DFT results

Na₂HCl, thin film exposing the (112̄0) face, ~7 Å slab cut parallel to {110} of the cubic parent structure, with F occupying the outermost Cl sites by HSEsol => calculated smallest direct gap 3.683 eV
TiGe₂O₆ [C2] by HSE06 hybrid DFT => calculated smallest direct gap 5.847 eV
6H-ZnS(101̄0) surface, slab thickness = 7.8 Å by PBE0@PBE => calculated smallest direct gap 2.751 eV; vs observed: bulk ZnS (6H, P63mc): band gap 3.84 eV
CdZnS₂(112̄0) surface [P3m1], slab thickness = 5.9 Å by PBE0@PBE => calculated smallest direct gap 4.095 eV
α-GeTe [R3m], (11-20) surface, 4.2 Å film by PW91 => calculated smallest direct gap 0.756 eV
pyrite-type RuS₂ by HSE06 hybrid DFT => calculated smallest direct gap 2.165 eV; vs observed: smallest direct gap 1.85 eV
stishovite (SiO₂), (110)-oriented surface, slab thickness = 9.0 Å by DFT-LDA => calculated smallest direct gap 3.464 eV; vs observed: bulk SiO2 (P42/mnm): optical gap 8.75 eV (single crystal, 290 K, optical absorption threshold)
BiSbSe2Te [R3m], sheet, 1 layer by HSE06@PBE => calculated smallest direct gap 1.578 eV; vs observed: bulk BiSbSe2Te (alloy, R-3m): band gap 0.26 eV (5 K, onset of infrared transmittance)